compound & space group & method & atomic volume [Å^3/atom] & measured \\
\hline
LaRhPt$_4$ & Cmmm & DFT-r2SCAN & 18.4 & - \\
Sr2Pd3PtSb4 & P-4m2 & DFT-r2SCAN & 23.4 & - \\
Cs$_3$K$_3$CdCl$_8$ & R-3m & r²SCAN+rVV10 & 36.0 & - \\
NbWMo & Fmm2 & DFT-r2SCAN & 16.4 & - \\
Ni$_3$AuSn$_6$ & R-3m & DFT-r2SCAN & 19.9 & - \\
ordered Sc$_3$In$_{0.5}$Al$_{1.5}$ & P2$_1$/m & DFT-r2SCAN & 21.0 & - \\
RbSCl$_3$ & P-1 & r²SCAN+rVV10 & 29.2 & - \\
Sc$_2$Ni$_2$Ga & C2/c & DFT-r2SCAN & 15.8 & - \\
ZrPt$_2$Ag & P4/mmm & DFT-r2SCAN & 17.2 & - \\
C7H12ClO6P & P-1 & r²SCAN+rVV10 & 9.0 & - \\
NaSnSbTe$_3$ & P3m1 & r²SCAN+rVV10 & 31.5 & - \\
Ti$_2$CoGa$_2$ & I4$_1$/amd & DFT-r2SCAN & 15.1 & - \\
Rb$_4$RuO$_5$ & C2 & DFT-r2SCAN & 20.4 & - \\
Hf4NbZn3 & P4/mmm & DFT-r2SCAN & 18.4 & - \\
selenium dioxide & P4$_1$2$_1$2 & DFT-r2SCAN & 14.7 & SeO2 (P42/mbc): volume 14.65 Å³/atom (173 K, diffraction) \\
Rb$_2$HfS$_3$ & Cmcm & r²SCAN+rVV10 & 30.0 & - \\